DFT results

formula & space group & system & theory & remark & ε(0) & measured \\
\hline
ZnSiSb2 & I-42d & - & DFT-PBEsol & doubtful & 18.0 & - \\
Li2BaSiS4 & I-42m & - & DFT-r2SCAN & - & 8.5 & - \\
BeZn3SeTe3 & Amm2 & - & DFT-PBEsol & doubtful & 10.6 & - \\
Li2O & Pnma & biaxial ε∥ = +1.2%, (001) plane & DFT-PBEsol & - & 15.8 & Li2O (Fm-3m): static permittivity = 8.06 (by infrared reflectivity, on a single crystal) \\
Ti2Pt2GeSn & R3m & - & DFT (LDA) & doubtful & 24.8 & - \\
SrAlInSnO6 & R3 & biaxial ε∥ = +1%, (11-20) plane & DFT-PBEsol & - & 9.9 & - \\
ordered SnSe0.5S1.5 & R-3m & biaxial ε∥ = -1.2%, (0001) plane & DFT-r2SCAN & doubtful & 13.2 & - \\
hexagonal Y2O3 & P-3m1 & +3.6% [0001]/[11-20] shear strain & r2SCAN+D3(BJ) & - & 18.1 & unstrained Y2O3 (cubic, Ia-3): static permittivity = 15 \\
Ba3Ga2O6 & I4/mmm & - & DFT (LDA) & - & 17.7 & - \\
BaSr3Mg2Sb4 & Cm & - & DFT-PBEsol & doubtful & 16.3 & - \\
ZnAlBO4 & I-4 & biaxial ε∥ = -1.6%, (001) plane & r2SCAN+D4 & - & 6.5 & - \\
MgZnTe2 & Pmc21 & +1.2% biaxial strain in the (100) plane & DFT-PBEsol & - & 9.7 & - \\
Cs2SnClBr5 & I4mm & - & DFT-PBEsol & - & 7.1 & - \\
In2Ga2AlAs2P3 & Cm & - & DFT-PBEsol & doubtful & 13.9 & - \\
kesterite-type Ag2ZnGeS4 & - & - & DFT-r2SCAN & - & 9.2 & - \\
K2PdO2 & Immm & - & DFT-PBEsol & - & 9.4 & - \\